Computed values

At the DFT (PBE) level, N2VW [#123] shows a volumetric mass density of 11.28 g cm⁻³, an avg. NN distance rNN of 2.121 Å, a unit-cell parameter a of 3.020 Å, a unit-cell parameter c of 4.243 Å and a mean V-site bond distance (CN = 6) of 2.131 Å.

According to EAM (force field), FePtPd6 [Cmcm] has a wavenumber of the lowest-lying optical phonon at the Brillouin zone centre (negative if imaginary) of 79.77 cm^-1.

At the DFT-LDA level, Al2NP [#156] (shear strain of +4.5% between the [0001] and [1-100] directions) shows a theoretical bandgap energy of 0.00 eV.

At the MACE-MPA-0 (machine-learned potential) level, Ba2O6SnTi [#25] (+1.2% (100) biaxial strain) shows a cell volume per atom of 14.2 Å^3/atom.

According to revPBE+D3(BJ), BiGaIn2Sb2 [#8] has a formation energy of 0.01 eV/atom.

At the optB88-vdW level, double perovskite Cl6Cs2NaY (remark: doubtful) shows a direction-averaged hole mass mh (harmonic mean) of 1.738 mₑ.

According to DFT (PBEsol), hexagonal La2O3 [#164] has a cell volume per atom of 16.1 Å^3/atom. Experiment gives La2O3 (Ia-3) a volume of 18.62 Å³/atom (diffraction).

According to DFT (PBEsol), TaWAl6 [P-6m2] has a DOS within ~0.2 eV of EF of 0.623 states/eV per atom.

According to DFT (PBEsol), Sn2GeTe3 [P-3m1] (+1% biaxial strain in the (11-20) plane) has a theoretical bandgap energy of 0.00 eV.

According to r2SCAN meta-GGA, Mn3Na2O4 [#15] has a net spin moment of 0.00 μB per atom.

At the r2SCAN meta-GGA level, CoHf3Ni2P3 [#38] shows a N(EF) of 0.538 states/eV per atom.

According to DFT (PBEsol), HgPbSc4 [#187] (in the unit cell of Sc4ZnPb) has an avg. NN distance rNN of 2.912 Å and a mean Hg-site bond distance (CN = 11) of 3.093 Å.

According to DFT (PBEsol), wurtzite GaAs [P63mc] has a wavenumber of the lowest-lying optical phonon at the Brillouin zone centre (negative if imaginary) of 53.69 cm^-1.

At the r2SCAN meta-GGA level, MnNbO4 [#65] (remark: not the ground state) shows a net spin moment of 0.67 μB per atom.

According to DFT-LDA, ThO2 [I41/amd] has an energy difference ΔE with respect to the fluorite structure of 325.9 meV atom⁻¹.

At the r2SCAN meta-GGA level, Mg3ZnCd2S3Se3 [Cm] (+3% uniaxial strain along [010]) shows a unit-cell parameter a of 7.025 Å, a unit-cell edge length b of 12.74 Å, a unit-cell parameter c of 7.004 Å, a volumetric mass density of 3.881 g cm⁻³, an avg. NN distance rNN of 2.463 Å and a shortest S–neighbor distance in the first coordination shell of 2.372 Å.

At the r2SCAN meta-GGA level, GeHf2O8Ti [#8] shows a cell volume per atom of 12.9 Å^3/atom.

At the DFT (PBEsol) level, TiMo3Ge8 [Pm] (-3% uniaxial strain along [100]) shows a DOS within ~0.4 eV of EF of 0.375 states/eV per atom, an E_strain of 10.48 meV atom⁻¹ and a stress along the uniaxial loading direction (positive for tension) of -7.232 GPa.

At the PET-OMAD-S (machine-learned potential) level, AlGa3P2Sb2 [#25] (remark: without LO-TO splitting) shows a highest-frequency Γ mode without LO–TO splitting of 389 cm^-1.

According to DFT (PBEsol), Ca2H6Zn [#139] has a cell volume per atom of 9.7 Å^3/atom.

According to r2SCAN meta-GGA, N2Sr [#139] (remark: without LO-TO splitting) has a highest-frequency Γ mode without LO–TO splitting of 1583 cm^-1.

According to PBEsol+D3(BJ), wurtzite InSb has a cell volume per atom of 33.2 Å^3/atom. When InSb (F-43m) is measured, the volume is 33.85 Å³/atom (diffraction).

According to SevenNet-0 (machine-learned potential), Ge2O6TiZr [#160] (-2.4% axial strain in the [0001] direction) has a cell volume per atom of 13.6 Å^3/atom.

At the DFT (PBE) level, O4SiZr [#186] shows a wavenumber of the lowest-lying optical phonon at the Brillouin zone centre (negative if imaginary) of 22.13 cm^-1.